First-principles data

At the rSCAN level, a (110)-oriented surface of face-centered cubic hafnium (film thickness 9.4 Å) shows a density of electronic states g(E) within roughly 0.2 eV on either side of the Fermi level of 1.117 states/eV per atom. At the DFT-PBE level, a (010)-oriented surface of ordered Mg$_{0.5}$Zn$_{0.5}$S$_{0.25}$Te$_{0.75}$ in Cm (film thickness 8.5 Å) shows an electron affinity χ of 3.34 eV. When bulk HfO2 (phase not stated) is measured, the band gap is 5.9 eV. At the DFT-PBEsol level, a sheet of HfO2 in P-3m1 (2 layers) shows a computed E$_{gap}$ of 4.66 eV. Experimentally, Zr0.5Ti0.5O2 (orthorhombic, Pbcn) has a density of 5.15 g/cm³ (theoretical density from unit cell). According to DFT-PBEsol, ordered Zr$_{0.5}$Ti$_{0.5}$O$_2$ in Pmn2$_1$ has a cell parameter a of 3.896 Å, a lattice parameter b of 6.241 Å, a c-axis lattice parameter of 9.275 Å, a ρ$_{calc}$ of 2.991 g/cm^3, a mean distance to the closest neighbouring atom of 1.885 Å and a shortest interatomic distance of 1.791 Å. According to DFT-PBE, a (100)-oriented surface of ordered InSe$_{0.5}$S$_{0.5}$ in Pmn2$_1$ (film thickness 8.2 Å) has a mean distance to the closest neighbouring atom of 2.533 Å, a film thickness measured between the outermost atomic centers of 6.859 Å and a shortest interatomic distance of 2.410 Å. According to DFT-PBE, HfZr3O8 in P1 has an E$_{form}$ of -3.49 eV atom⁻¹. According to PET-MAD-S 1.6 (machine-learned potential), Ge1 Sc2 Sn1 Te5 in Cm has an E$_{form}$ of -0.82 eV atom⁻¹. According to DFT-PBEsol, a neutral indium vacancy ($\mathrm{V_{In}}$) in calcite-type indium borate (40-atom supercell, elemental reference states) has a defect formation enthalpy ΔH$_f$ of 9.61 eV. At the PW91 level, a (010)-oriented surface of cementite-type Pd$_3$P (film thickness 7.4 Å) shows a density of electronic states g(E) within roughly 0.2 eV on either side of the Fermi level of 0.368 states/eV per atom. According to DFT-PBE, a free-standing 2D crystal of Zn2AsBr has a cell parameter a of 4.161 Å and a separation of the outermost nuclei along the surface normal of 3.653 Å. Measurements on PbI2 (P-3m1) find a band gap of 2.32 eV (hexagonal, 298 K). According to HSE06@PBE, 2H-lead iodide has a computed minimum direct band gap of 2.802 eV. At the rev-vdW-DF2 level, a sheet of TaSnS4 in P2/m (2 layers) shows a work function φ of 5.80 eV. At the DFT-PBE level, a (100)-oriented surface of orthorhombic calcium hydride (film thickness 11.8 Å) shows an electron affinity χ of 2.22 eV. At the r²SCAN+SOC level, a (100)-oriented surface of ordered Zr$_{0.5}$Ti$_{0.5}$Si in Pmn2$_1$ (film thickness 3.7 Å) shows a computed E$_{gap}$ of 0.00 eV. At the DFT-PBEsol level, AlGaO$_3$ in Cm shows a mean interatomic distance between gallium and its 4 nearest neighbouring atoms of 1.893 Å. At the PBE+D3(BJ) level, substitutional arsenic on the sulfur site ($\mathrm{As_{S}}$) (next to 3 Ga) in ordered In$_{0.25}$Ga$_{0.75}$Se$_{0.5}$S$_{0.5}$ in P3m1 (site fraction 1/8) shows a cell parameter a of 3.779 Å, a c-axis lattice parameter of 15.74 Å, a ⟨d⟩ from the doped site to its 3 NNs of 2.428 Å and a ΔV/V (per-atom volumes) of 0.119 %. According to PET-MAD-S 1.6 (machine-learned potential), ordered Cd$_{0.25}$Hg$_{0.25}$Mg$_{0.125}$Zn$_{0.375}$Se in Cm has a bulk elastic modulus of 52 GPa. At the MACE-MPA-0+D3(BJ) (machine-learned potential) level, a two-dimensional structure of ZrAsBr in P3m1 (thickness of 2 layers) shows a cleavage energy E$_{cl}$ of 0.56 J m-2. At the DFT-PBEsol level, a (001)-oriented surface of Ta$_2$HfSi$_6$ in C222 (film thickness 6.6 Å) shows a work function φ of 4.19 eV. At the SevenNet-l3i5 (machine-learned potential) level, the (0001) surface of hexagonal La2O3 in P-3m1 (18.1 Å film) shows a surface energy per unit area of 0.63 J m-2. According to DFT-PBEsol, a (11$\bar{2}$0)-oriented surface of ordered KBeAs$_{0.5}$P$_{0.5}$ in P$\bar{6}$m2 (film thickness 5.7 Å) has an E$_{vac}$ − E$_{VBM}$ of 3.97 eV. According to PBE+D3(BJ), neutral sulfur on the selenium site ($\mathrm{S_{Se}}$) (site 2 of 3) in ordered GaSe$_{0.75}$S$_{0.25}$ in P3m1 ((0001)-oriented, in-plane biaxial strain of +2%, supercell size 32 atoms) has an avg. 1NN radial relaxation around the defect (+ outward, − inward) of -0.036 Å and a maximum host-atom displacement of 0.037 Å. According to DFT-PBE, a (10$\bar{1}$0)-oriented surface of Tl$_2$As$_2$TiS$_6$ in P$\bar{3}$ (film thickness 5.7 Å) has a mean distance to the closest neighbouring atom of 2.440 Å, a film thickness measured between the outermost atomic centers of 4.712 Å and a shortest interatomic distance of 2.271 Å. According to PBEsol0, neutral cerium on the zirconium site ($\mathrm{Ce_{Zr}}$) in ZrCe$_2$S$_6$ in P$\bar{3}$m1 (36-atom supercell) has a computed largest energy gap near the Fermi level of 1.961 eV and a computed occupied-unoccupied gap of 1.961 eV. At the DFT-PBE level, substitutional tellurium on the arsenic site ($\mathrm{Te_{As}}$) (4-fold site) in ZrZn$_4$P$_2$As$_2$ in P4/mmm (Te doping level: 12.5%) shows a density of electronic states g(E) within roughly 0.4 eV on either side of the Fermi level of 0.179 states/eV per atom. Measurements on BN (hexagonal (h-BN), P63/mmc) find a smallest direct gap of 6.45 eV (film, doped, 300 K, photocurrent excitation spectroscopy). At the GLLB-SC level, a two-dimensional structure of boron nitride in Fmm2 (thickness of 5 layers) shows a computed minimum direct band gap of 7.541 eV. At the DFT-PBE level, a neutral selenium vacancy ($\mathrm{V_{Se}}$) (site 1 of 4) in ordered W$_{0.25}$Mo$_{0.75}$Se$_2$ in P$\bar{6}$m2 (36-atom supercell, elemental reference states) (remark: doubtful: it includes the strain energy of another functional's geometry) shows a defect formation enthalpy ΔH$_f$ of 2.81 eV. According to DFT-PBEsol, a (11$\bar{2}$0)-oriented surface of ordered In$_{0.8}$Ga$_{0.2}$P$_{0.6}$As$_{0.4}$ in R3m (film thickness 4.2 Å) has an electron affinity χ of 3.67 eV. At the DFT-PBE level, S substituting for N in Ga2NP in P3m1 (under -2% of biaxial strain in the (0001) plane, 25% S) shows a density of electronic states g(E) within roughly 0.4 eV on either side of the Fermi level of 0.132 states/eV per atom. According to DFT-PBEsol, a neutral germanium vacancy ($\mathrm{V_{Ge}}$) (site 1 of 4) in ordered Ge$_{0.8}$Si$_{0.2}$ in C2/m (30-atom supercell) (remark: doubtful) has a total spin moment per cell of 0.284 μB and a highest spin moment of any atom of 0.022 μB. According to DFT-PBEsol, a (0001) film of Fe (about 10 Å thick, with Ru for the outermost Fe) has a density of electronic states g(E) within roughly 0.2 eV on either side of the Fermi level of 1.207 states/eV per atom and a spin polarization around the Fermi energy of -1.43 %. At the RPBE level, a (11$\bar{2}$0)-oriented surface of La$_2$ZnP$_2$Te in P$\bar{6}$m2 (film thickness 6.9 Å) shows an electron affinity χ of 2.96 eV.